First-principles data

Compound & Space group & System & Functional & Computed electronic band gap [eV] & measured \\
\hline
Si$_2$Ge$_2$H & - & 2D slab & GLLB-SC & 1.2 & - \\
NaCl-type barium monosulfide & - & - & PBE0@PBE & 3.8 & band gap = 3.81 eV (NaCl type, single crystal, 2 K, indirect, X conduction band to Gamma valence band) \\
ordered Hg$_{0.5}$Zn$_{0.5}$S (11-20) & No. 156 & 7.9 Å thick layer & HSE06@PBE & 2.5 & - \\
PtNi2 & - & (110) film, about 8 Å thick ({100} on the underlying cubic axes), with Au for the outermost Pt & DFT (PBEsol) & 0.0 & - \\
CaSn3Ta4O14 & R-3m & - & PBE0 & 2.8 & - \\
Hg2Zn3S4Se & R3m & (11-20) surface, 7.9 Å film & DFT (PBEsol) & 1.6 & - \\
rocksalt lead monotelluride (001) & - & 19.3 Å thick layer & HSE06@PBE & 1.3 & bulk PbTe (rock salt, Fm-3m): band gap = 0.19 eV (4 K, earlier experiment) \\
calcium molybdenum oxide & No. 88 & - & DFT (r2SCAN) & 3.8 & band gap = 3.87 eV (powder, optical band gap) \\